crystal	space group	system	theory	V/N [A^3/atom]	expt.
SnClI3	P63mc	-	r2SCAN+D3(BJ)	44.4	-
Nb<sub>2</sub>Cu<sub>5</sub>Al	Pmmm	-	PET-OMat-S (machine-learned potential)	14.2	-
MgY<sub>2</sub>	I4/mmm	(100)-plane biaxial strain: +2.25%	r2SCAN+SOC	30.4	-
MoRu<sub>6</sub>Co	Cmm2	uniaxial strain ∥ [010]: -1.6%	r²SCAN	13.3	-
Pd<sub>3</sub>In<sub>2</sub>Sn<sub>3</sub>	R-3m	-	HSE06	20.6	-
Ta<sub>3</sub>W<sub>3</sub>Ti<sub>2</sub>	Immm	-	EAM (force field)	17.1	-
Hf<sub>4</sub>ZrTi<sub>3</sub>O<sub>4</sub>	Cm	(010)-plane biaxial strain: +0.8%	PBEsol	14.1	-
Cu3SbSe4	I-42m	-	PET-OMat-S (machine-learned potential)	23.3	volume = 22.59 Å³/atom (diffraction)
SbS	P6<sub>3</sub>/mmc	-	PBEsol	21.7	-
NiAs-type BeTe	P63/mmc	-	rSCAN	19.4	-
MnNi<sub>7</sub>	Fm-3m	at a pressure of 4 GPa	r²SCAN	10.6	-
MoPt<sub>3</sub>S<sub>8</sub>	C2/m	-	r2SCAN+rVV10	18.8	-
Fe4Co2PdNi	Amm2	-	PBEsol	11.6	-
Hg3ZnSe3Te	Pm	-	PBEsol	28.5	-
TaNb<sub>2</sub>SiGe	Pmc2<sub>1</sub>	-	r²SCAN	16.2	-
zirconium orthogermanate	Cm	-	rigid-ion Morse (force field)	13.1	ZrGeO4 (I41/a): volume = 10.41 Å³/atom (diffraction)
Zr<sub>3</sub>NiO	Cmcm	(010)-plane biaxial strain: +2.25%	MACE-MPA-0 (machine-learned potential)	16.9	-
C<sub>18</sub>H<sub>12</sub>N<sub>2</sub>S<sub>2</sub>	P-1	-	rVV10	10.4	-
Ta<sub>8</sub>Ru<sub>3</sub>In	P4/mmm	-	HSE06	17.1	-
C6H2Cl2O4	P21/c	-	rVV10	12.1	volume = 12.31 Å³/atom (100 K, diffraction)
cesium hexaiodoplatinate(IV)	Fm-3m	-	optB88-vdW	39.4	volume = 40.73 Å³/atom (diffraction)
HfZrGe2O8	P-42m	-	SevenNet-l3i5 (machine-learned potential)	11.0	-
Cd<sub>3</sub>Hg<sub>2</sub>SSe<sub>4</sub>	R3m	-	r²SCAN	28.5	-
C<sub>4</sub>HClN<sub>2</sub>S<sub>2</sub>	P2<sub>1</sub>/c	at a pressure of 1.5 GPa	PET-OMat-S+D3(BJ) (machine-learned potential)	14.5	C4HClN2S2 (P21/c) at ambient pressure: volume = 16.40 Å³/atom (100 K, diffraction)